First-principles data

Crystal, Symmetry, Functional, Remark, Result, observed
Ta2Si2N5, P-6m2, r2SCAN+rVV10, -, "width of the transparency window above the lowest plasmon 1.17 eV; photon-energy span of the hyperbolic band 0.55 eV; CIE 1976 a,b chroma 1; lightness in CIE L*a*b* colour space 55; red–green coordinate a* 0.00; b* -1", -
ZrTi₂Sb, "P4₂/mmc, No. 131", r2SCAN meta-GGA, -, formation energy per atom -0.41 eV atom⁻¹, -
tetragonal tungsten bronze K₂LaNb₅O₁₅, "P4/mbm, No. 127", r2SCAN meta-GGA, -, average volume per atom 13.6 Å3/atom, -
InTiTaO₆, "P2₁/c, No. 14", evGW0, -, calculated band gap 5.59 eV, -
Mg₂V₂O₇, "C2/m, No. 12", r2SCAN meta-GGA, with a line 87% as strong at 805 cm⁻¹, strongest IR peak position 645 cm^-1, -
Y2Cu2Cd, P4/mbm, r2SCAN meta-GGA, -, "photon-energy span of the hyperbolic band 0.00 eV; CIE 1976 a,b chroma 10; lightness in CIE L*a*b* colour space 75; red–green coordinate a* 8; b* 7; lowest principal plasma energy 4.01 eV", -
BaRe₂O₈, "I-4m2, No. 119", r2SCAN meta-GGA, -, formation energy per atom -2.15 eV atom⁻¹, -
SrAuZn, "P-6m2, No. 187", DFT (PBEsol), -, net spin moment 0.00 μ_B/atom, -
elpasolite K2NaScF6, Fm-3m, HSE06+D3, -, average volume per atom 14.8 Å3/atom, volume = 15.20 Å³/atom (diffraction)
A15 Mo₃Pt, -, DFT (PBEsol), -, electron-phonon-coupling-weighted log-average phonon energy 11.2 meV; defect-free London length λL 56 nm; ξ_clean 31 nm; superconducting gap anisotropy on the Fermi surface 80 %; λ × mean-squared phonon energy 227 meV², -
Bi2O2BrCl3, Cm, r2SCAN+rVV10, -, net spin moment 0.00 μ_B/atom, -
SrRh₃B₂, "P6/mmm, No. 191", linear response in r2SCAN, -, electron-phonon coupling parameter λel-ph 0.15, -
SrPd₂Tl₃, "P6/mmm, No. 191", r2SCAN meta-GGA, -, net spin moment 0.00 μ_B/atom, -
TaSbO₄, "C2/c, No. 15", r2SCAN meta-GGA, -, "electron DOS mass 0.87 mₑ; electron effective mass in the lightest direction 0.34 mₑ; largest principal value of the conduction-band effective mass tensor 5.82 mₑ; energy separation to the next conduction band at the CBM 0.84 eV; m*_DOS,h 0.94 mₑ; minimum eigenvalue of the hole effective-mass tensor 0.32 mₑ", -
Sc₂RuPd, "Fm-3m, No. 225", r2SCAN meta-GGA, -, density ρ 7.31 g cm⁻³; cohesive energy of the solid 5.41 eV atom⁻¹; DOS(EF) 0.321 per eV per atom, -
GaNbO₄, "C2/m, No. 12", r2SCAN meta-GGA, -, formation energy per atom -2.57 eV atom⁻¹, -
RhTa₂Se₅, "Cmcm, No. 63", DFT (PBE), -, "spin polarization of the current (negative for minority spin) 0.0 %; ωp,max/ωp,mid 2.2", -
AuSnSb, "P2₁3, No. 198", "r2SCAN, for the best-conducting or the mean polarisation", above a zero of ε1 at 0.36 eV that is too damped to count, lowest plasmon energy (best-conducting or mean polarization) 14.58 eV, -
Ca2Al3Si4, Cmc21, "r2SCAN, from the optical spectrum", -, conduction-electron plasma energy 3.86 eV, -
HgInF4, P-1, r2SCAN meta-GGA, -, formation energy per atom -2.29 eV atom⁻¹, -
YCuC, P63/mmc, r2SCAN meta-GGA, -, formation energy per atom -0.06 eV atom⁻¹, -
KSrNb2O6, P4/mmm, r2SCAN meta-GGA, -, average volume per atom 12.9 Å3/atom, -
LaAg₂Al₃, "P6/mmm, No. 191", DFT (PBE), -, calculated band gap 0.00 eV, -
AgNb₂S₄, "P3m1, No. 156", r2SCAN meta-GGA, -, "width of the transparency window above the lowest plasmon 0.35 eV; photon-energy span of the hyperbolic band 0.42 eV; CIE 1976 a,b chroma 8; lightness in CIE L*a*b* colour space 65; red–green coordinate a* 0.00; b* -8", -
CaGe(BO₃)₂, "R-3, No. 148", HSE06 hybrid DFT, -, calculated band gap 6.70 eV, -
AgC4N3, Ima2, r2SCAN+D4, -, net spin moment 0.00 μ_B/atom, -
LaReN₂, "P4/mmm, No. 123", r2SCAN meta-GGA, -, average volume per atom 14.2 Å3/atom, -
Sr₃CdZn₅O₉, "Cc, No. 9", "r2SCAN, for one domain at 0 K", -, absolute value of the piezoelectric charge constant d33 along the c axis 23.4 pC/N, -
YMgIn, "P-62m, No. 189", "r2SCAN, for the best-conducting or the mean polarisation", -, lowest plasmon energy (best-conducting or mean polarization) 12.10 eV, -
Cs₄RbAu₂Cl₃, "Amm2, No. 38", HSE06 hybrid DFT, -, calculated band gap 1.79 eV, -
GeBr₅Cl, "C2, No. 5", rev-vdW-DF2, -, calculated band gap 1.37 eV, -
stannite Cu2CdSiTe4, I-42m, r2SCAN+rVV10, -, formation energy per atom -0.20 eV atom⁻¹, -